DFT results

formula, symmetry, system, functional, theoretical minimum direct band gap [eV], expt.
AlGaN2, P3m1, (0001) in-plane biaxial strain of -2.4%, HSE06@PBE, 4.304, -
HfSiC2, P-4m2, +1.5% biaxial strain in the (001) plane, LAK, 0.480, -
antifluorite sodium selenide, -, -, HSE06, 3.019, -
wurtzite zinc(II) oxide, P63mc, (0001) in-plane biaxial strain of -0.5%, LDA, 0.793, "unstrained ZnO (P63mc): band gap = 3.37 eV (powder, 10 K, photoluminescence)"
cubic Ag2O, Pn-3m, at 3 GPa, r2SCAN+D3(BJ), 0.293, "Ag2O (Pn-3m) at ambient pressure: band gap = 1.4 eV (direct, approximate)"
3C-silicon carbide, F-43m, uniaxial [001] strain of -2%, GW (G0W0 from LDA), 5.657, "unstrained SiC (cubic, F-43m): smallest direct gap = 6.0 eV (300 K)"
zinc-blende cadmium sulphide, F-43m, "under biaxial strain of +4.5% in the (001) plane, other dimensions fixed", HSE06@PBE, 1.718, "unstrained CdS (sphalerite, F-43m): band gap = 2.42 eV (298 K)"
AlInP2, P3m1, -, PBE, 1.442, "Al0.5In0.5P (alloy, F-43m): smallest direct gap = 2.69 eV (film, 5 K)"
B1 strontium telluride, -, "under uniaxial strain of -3% in the [001] direction, other dimensions fixed", PW91, 2.427, unstrained SrTe (Fm-3m): smallest direct gap = 3.6 eV (optical spectroscopy)
AlInN2, R3m, -, LDA, 0.891, "Al0.5In0.5N (alloy, wurtzite, P63mc): optical gap = 2.56 eV (film, sputtered on sapphire, degenerate n-type 10^20-10^21 cm-3, Burstein-Moss shifted)"
wurtzite InN, P63mc, -, HSE06+D3(BJ), 0.755, "band gap = 0.7 eV (300 K, direct)"
zinc-blende boron phosphide, -, "under uniaxial strain of +2.4% in the [001] direction, other dimensions fixed", PBE+D3(BJ), 3.313, "BP (F-43m): smallest direct gap = 4.25 eV (film, photo- and electroreflectance)"